Sn₂AsS (R-3m, No. 166) by SevenNet-0 (machine-learned potential) -> volume per atom 24.4 Å^3/atom
beryllium zinc telluride (BeZnTe₂) (Pmn2₁, No. 31) by SG4 -> volume per atom 24.7 Å^3/atom
La-Y-Sn compound LaYSn₂ (P4/mmm, No. 123) by PET-OMat-S (machine-learned potential) -> volume per atom 28.7 Å^3/atom
Ba-Sr-Zn-In compound BaSrZn₂In₂ (P-3m1, No. 164) by rev-vdW-DF2 -> volume per atom 28.7 Å^3/atom
vanadium tantalum tungsten carbide (V₃Ta₂WC₆) (P4mm, No. 99) by r²SCAN -> volume per atom 10.1 Å^3/atom
lithium yttrium palladium silicide (LiYPdSi) (F-43m, No. 216) by MS2 -> volume per atom 16.6 Å^3/atom
Ca₆SnSe₂S₆ (Fm-3m, No. 225) by GGA-PBEsol -> volume per atom 24.5 Å^3/atom
La-Pt-Al compound LaPt₅Al₂ (I4/mmm, No. 139) by HSE -> volume per atom 16.5 Å^3/atom
silver rhodium selenide (AgRhSe₂) (R-3m, No. 166) by PET-OMAD-S (machine-learned potential) -> volume per atom 18.6 Å^3/atom
zirconium tungsten nitride (Zr₂WN₃) (Immm, No. 71) by r2SCAN-L -> volume per atom 11.4 Å^3/atom
zinc copper germanide (Zn₂Cu₃Ge) (R-3m, No. 166) by PET-OMat-S (machine-learned potential) -> volume per atom 13.9 Å^3/atom
ordered Si₀.₅Ge₀.₅ (P2₁, No. 4) by GFN1-xTB (tight binding) -> volume per atom 21.3 Å^3/atom
magnesium pyrovanadate (Mg₂V₂O₇) (C2/m, No. 12), -1.5% biaxial strain parallel to (100) by r²SCAN -> volume per atom 11.9 Å^3/atom [experimental value: unstrained Mg2V2O7 (P-1): volume 12.13 Å³/atom (diffraction)]
Cs₂TeN₂ (R-3m, No. 166) by WC -> volume per atom 34.5 Å^3/atom
Bi₄Sb₂S₃ (P-3m1, No. 164) by sX-LDA -> volume per atom 27.5 Å^3/atom
scandium sulfide (Sc₄S) (R-3m, No. 166) by r2SCAN+SOC -> volume per atom 22.8 Å^3/atom
Zr2N2Te (P63/mmc), +1% biaxial strain in the (0001) plane by r2SCAN+rVV10 -> volume per atom 16.8 Å^3/atom
indium tungsten oxide (In₆WO₁₂) (R-3, No. 148), +3% biaxial strain parallel to (0001) by GGA-PBEsol -> volume per atom 12.7 Å^3/atom [experimental value: unstrained In6WO12 (R-3): volume 12.19 Å³/atom (diffraction)]
Zr2HfN3 (Immm) by MACE-MPA-0 (machine-learned potential) -> volume per atom 12.0 Å^3/atom
Mg-Tl-Bi compound MgTlBi (F-43m, No. 216) by TM -> volume per atom 29.2 Å^3/atom
LuTa2Ru3 (P4/mmm) by GGA-PBEsol -> volume per atom 16.2 Å^3/atom
ordered Sn₂.₅Ge₁.₅C (R3m, No. 160), P = 4 GPa by r2SCAN+SOC -> volume per atom 22.3 Å^3/atom
Y-Hg-Ga-Al compound YHgGa₂Al (F222, No. 22) by r2SCAN+D3(BJ)-ATM -> volume per atom 19.7 Å^3/atom
Ti-Pt-Pd compound TiPtPd (P4/nmm, No. 129) by MACE-MPA-0 (machine-learned potential) -> volume per atom 15.8 Å^3/atom
rubidium copper vanadium sulfide (RbCu₂VS₄) (Ama2, No. 40) by optPBE-vdW -> volume per atom 23.3 Å^3/atom [experimental value: volume 22.71 Å³/atom (293 K, diffraction)]
strontium zinc silicide (SrZnSi) (P6₃/mmc, No. 194) by HISS -> volume per atom 23.9 Å^3/atom
Sb₃Ga₂N₄As (R3m, No. 160) by r2SCAN+SOC -> volume per atom 19.2 Å^3/atom
Fe₆Co₃SiGe₂ (C2/m, No. 12) by r²SCAN -> volume per atom 11.9 Å^3/atom
Cs4I3F (Pm-3m) by GGA-PBEsol -> volume per atom 51.5 Å^3/atom
barium strontium calcium selenide (BaSr₂CaSe₄) (P2/m, No. 10) by optB88-vdW -> volume per atom 31.3 Å^3/atom
YZnAsO (P4/nmm, No. 129) by GGA-PBEsol -> volume per atom 16.7 Å^3/atom
radium gold chloride (RaAu₂Cl₆) (Immm, No. 71) by HSE -> volume per atom 29.3 Å^3/atom